Calculated properties

[r2SCAN meta-GGA] CdWMoO6 (cadmium tungsten molybdenum oxide), two-dimensional (2D) nanosheet: computed E_gap = 0.00 eV
[BLYP] Cd2SSe [Cm] (remark: doubtful: it includes the strain energy of another functional's geometry): energy difference ΔE with respect to the Cm arrangement having 44% dissimilar-atom pairs = 1.315 meV/atom
[DFT (PBEsol)] ordered Sc0.25Ga0.75N [Pm-3m], +1.5% equibiaxial strain in (110): volumetric mass density = 6.299 g/cm^3, mean nearest-neighbor separation = 2.162 Å, shortest bond length from Sc to its first coordination sphere = 2.162 Å, maximum first-shell bond length around scandium = 2.186 Å, (110) out-of-plane strain = -0.734 %
[revTPSS] MnTe (manganese telluride) [P63/mmc]: magnetic moment per atom = 1.09 μB/atom
[r2SCAN meta-GGA] ReMoS4 (rhenium molybdenum sulfide), two-dimensional (2D) nanosheet: WF = 4.59 eV
[DFT (PBEsol)] Hg5LiO3F5 [R3m], constrained to the LiCd5O3F5 lattice: computed E_gap = 0.00 eV
[DFT (PBEsol)] GdRu2Ge2 (gadolinium ruthenium germanide) [I4/mmm] (remark: doubtful): spin polarisation near the Fermi level = -7.51 %
[DFT (PBE)] ordered Si0.5Ge0.5 [R3m], +0.5% equibiaxial strain in (0001): computed lowest direct bandgap = 0.524 eV
[PBE+D3(BJ)] Ga8TeSe7 [P3m1], -2.4% biaxial strain in the (0001) plane, other dimensions held: mean nearest-neighbor separation = 2.461 Å, shortest bond length from Te to its first coordination sphere = 2.590 Å, maximum first-shell bond length around tellurium = 2.590 Å
[DFT (PBE)] ordered Sn0.125Si0.375Ge0.5 [Cm], +1.6% equibiaxial strain in (001): strain energy per atom = 5.318 meV/atom, average in-plane normal stress (+ tensile, − compressive) = 2.248 GPa
[DFT-LDA] rock-salt GaN: average volume per atom = 9.3 Å³ per atom; vs expt.: GaN (P63mc): volume 11.52 Å³/atom (diffraction)
[PET-OMAD-S (machine-learned potential)] Cs2CuAlBr6 (cesium copper aluminum bromide) [P4/mmm]: E_form = -1.28 eV atom⁻¹
[DFT (PBEsol)] V2MoS6 (vanadium molybdenum sulfide), two-dimensional (2D) nanosheet, constrained to the W2MoS6 lattice: mean nearest-neighbor separation = 2.331 Å, height difference Δz between the highest and lowest atoms = 3.101 Å, avg. NN distance at the V site (6 neighbors) = 2.332 Å
[r2SCAN meta-GGA] TiAl2 [Cmmm]: maximum first-shell bond length around aluminum = 2.884 Å
[DFT-LDA] In2GaAsSb2 [P3m1]: computed E_gap = 0.00 eV
[AM05] intermetallic LiIn [Fd-3m]: DOS near E_F (about ±0.2 eV) = 0.196 states/eV per atom, mean carrier speed at the Fermi energy = 6.209 10⁵ m/s
[DFT (PBE)] SnPb3Se4 (tin lead selenide) [Cmmm], -1.5% equibiaxial strain in (001): maximum first-shell bond length around selenium = 3.112 Å, (001) out-of-plane strain = 1.170 %
[HSE06@PBE] wurtzite CdSe [P63mc]: computed lowest direct bandgap = 1.372 eV; vs expt.: band gap 1.74 eV (300 K)
[DFT (PBE)] ThCr2Si2-type Pd2BaAs2: volumetric mass density = 7.589 g/cm^3, mean nearest-neighbor separation = 2.774 Å, unit-cell edge length a = 4.535 Å, lattice constant c = 10.64 Å, avg. NN distance at the Pd site (4 neighbors) = 2.594 Å; vs expt.: a = 4.489, c = 10.322 Å (ThCr2Si2-type tetragonal, single crystal, 300 K, powder X-ray diffraction)
[DFT (PBEsol)] Sn4PbSeTe4 [I4/mmm], +1% equibiaxial strain in (001): (001) out-of-plane strain = -0.098 %
[DFT (PBE)] RuV2NbO8 (ruthenium vanadium niobium oxide) [Cm], +1.5% [001] uniaxial strain: magnetic moment per atom = 0.09 μB/atom
[r2SCAN meta-GGA] BaMnSb2 (barium manganese antimonide) [I4/mmm]: max. atomic spin moment m_s = 4.131 Bohr magnetons; vs expt.: ordered moment 3.95 μB (for Mn, at 4 K, by neutron diffraction, on a single crystal)
[DFT (PBE)] intermetallic RhNi2Al3 [P-3m1]: lowest ω_opt(Γ) (< 0 if imaginary) = 135.0 cm⁻¹
[rigid-ion Morse (force field)] rutile TiO2 [P42/mnm], -1% [100] uniaxial strain: average volume per atom = 10.4 Å³ per atom; vs expt.: unstrained TiO2 (P42/mnm): volume 10.38 Å³/atom (diffraction)